{"compound": "CaGeSe₂", "space_group": "No. 6", "method": "r²SCAN", "total magnetic moment per atom [Bohr magnetons per atom]": 0.00}
{"compound": "Ga₂GeS", "space_group": "No. 122", "method": "r²SCAN", "smallest principal value of the conduction-band effective mass tensor [mₑ]": 0.09, "effective electron mass mn* in the direction of largest mass [mₑ]": 0.10, "splitting between the lowest and next conduction bands at the conduction band minimum [eV]": 0.85, "closest approach in energy of the next band to the lowest conduction band in the vicinity of the CBM [eV]": 0.76, "abs(Ec↑ − Ec↓) [eV]": 0.00, "lowest hole effective mass in any crystal direction [mₑ]": 0.70}
{"compound": "W₂Mn₃Si (11-23) surface", "space_group": "No. 194", "method": "r²SCAN", "surface energy per unit area [J m⁻²]": 2.79}
{"compound": "GdIr (010) surface", "space_group": "No. 63", "method": "r²SCAN", "remark": "on (010), next to Gd and Ir", "r2SCAN final-state (FS) energy of H₂O split into neighbouring adsorbates [eV]": -2.44}
{"compound": "β-NiUO₄ (001) surface", "method": "band alignment (HSE06, as a correction to r²SCAN+U+rVV10)", "HSE06 conduction band offset relative to InP for the most stable surface [eV]": -0.26, "hole barrier height Φh from InP (HSE06, most stable facet) [eV]": 2.05}
{"compound": "Ta₂Nb₅W₅ (001) surface", "space_group": "No. 12", "method": "RPBE", "RPBE ΔE_ads(*H) [eV]": -0.90}
{"compound": "RuSn", "space_group": "No. 221", "method": "r²SCAN", "total magnetic moment per atom [Bohr magnetons per atom]": 0.00}
{"compound": "Mo₅B₃ (001) surface", "space_group": "No. 140", "method": "r²SCAN", "work function [eV]": 4.50}
{"compound": "Mg₅Al₂ (021) surface", "space_group": "No. 72", "method": "r²SCAN", "surface energy per unit area [J m⁻²]": 0.81}
{"compound": "Sb3AsS6", "space_group": "Pmc21", "system": "(100) surface", "method": "r²SCAN+rVV10", "ionization energy (IE) calculated with a semilocal XC functional [eV]": 5.57, "electron affinity (semilocal DFT) [eV]": 4.53}
{"compound": "ThPd₂Si₂", "space_group": "No. 139", "method": "r²SCAN", "minimum anti-site pair energy [eV]": 1.59}
{"compound": "K₃BiTe₃", "space_group": "No. 198", "method": "r²SCAN+rVV10", "bulk modulus B [GPa]": 13}
{"compound": "Cu3Ga3Te4Se2", "space_group": "C2", "method": "r²SCAN", "ε_elec from r2SCAN": 11.19}
{"compound": "TiCu₃Zn", "space_group": "No. 63", "method": "r²SCAN+rVV10", "total magnetic moment per atom [Bohr magnetons per atom]": 0.00}
{"compound": "BaMnCuAs2", "space_group": "P4/nmm", "method": "r²SCAN", "bulk modulus B [GPa]": 55}
{"compound": "TiPdSi (210) surface", "space_group": "No. 62", "method": "PET-MAD, on structures that it relaxed and DFT didn't", "remark": "on (210), C next to Pd, Si and Ti, O to Si and Ti", "energy barrier for CO(ads) dissociation from a machine learning force field (MLFF), with structures optimised by the same model [eV]": 1.43, "CO dissociation TS energy from a machine-learning potential on structures it optimized [eV]": -0.28, "CO dissociation final-state energy EFS (adjacent fragments, ML potential energies and geometries) [eV]": -2.26}
{"compound": "Sc₄HfN₅", "space_group": "No. 166", "method": "r²SCAN", "average volume per atom [Å3/atom]": 11.4}
{"compound": "SrZrGeO₅", "space_group": "No. 15", "method": "r²SCAN+rVV10", "average volume per atom [Å3/atom]": 14.0}
{"compound": "Ti2Zn2In", "space_group": "Cmmm", "system": "face: (0 1 0)", "method": "r²SCAN+rVV10, with faces that a learned potential relaxed and DFT didn't", "E_f (5 nm NP, from slabs relaxed by MLIP, not DFT) [eV/atom]": -0.032}
{"compound": "AgIn3P2Te2", "space_group": "P-4m2", "system": "interstitial Cu", "method": "r²SCAN+rVV10", "remark": "with one Ag atom pushed out of its site", "effective volume of one added copper atom [Å^3]": 6.8}
{"compound": "Mn2Fe3Ga3", "space_group": "Pmmm", "method": "r²SCAN", "mean energy for a set of vacant lattice sites [eV]": 1.19}
{"compound": "Lu2OsIn", "space_group": "P4/mmm", "method": "r²SCAN+rVV10", "density [g/cm^3]": 12.83, "cohesive energy per atom [eV/atom]": 5.62, "DOS at EF [per eV per atom]": 0.293}
{"compound": "SrAuIn₂ (170) surface", "space_group": "No. 63", "method": "r²SCAN", "work function [eV]": 3.11}
{"compound": "B2 PdAl", "space_group": "Pm-3m", "system": "(221) surface", "method": "r²SCAN", "surface energy per unit area [J m⁻²]": 1.57}
{"compound": "V₅Si₃B (0001) surface", "space_group": "No. 193", "method": "r²SCAN", "surface energy per unit area [J m⁻²]": 2.69}
{"compound": "Ce3HgO", "space_group": "Pm-3m", "system": "(221) surface", "method": "r²SCAN+rVV10", "surface energy per unit area [J m⁻²]": 1.19}
{"compound": "3R-cuprous ferrite", "method": "r²SCANh", "remark": "the magnetic order is undecided", "total magnetic moment per atom [Bohr magnetons per atom]": 0.00, "measured": "saturation moment per atom 1.25 μB (delafossite, rhombohedral, powder, in a saturating field, 8 K, pulsed-field magnetization)"}
{"compound": "Cs₅P₂I", "space_group": "No. 140", "method": "r²SCAN+rVV10", "E_f [eV/atom]": -0.78}
{"compound": "LaRh₃Zn₂ (11-21) surface", "space_group": "No. 191", "method": "r²SCAN", "ΔE_H* (r2SCAN) [eV]": -0.80, "ΔE_S* (r2SCAN) [eV]": -2.792, "difference in adsorption energies (H minus S) at the r²SCAN level [eV]": 1.99}
{"compound": "Ca₂TiPt₇P₃ (116) surface", "space_group": "No. 119", "method": "BEEF-vdW, on RPBE's structures", "E_ads of CO (BEEF-vdW) [eV]": -1.026}
{"compound": "Os₂Ge₃", "space_group": "No. 116", "method": "r²SCAN", "E_f [eV/atom]": -0.04}
{"compound": "Gd₃BiTa₁₂O₃₆", "space_group": "No. 8", "method": "r²SCAN", "E_f [eV/atom]": -3.17}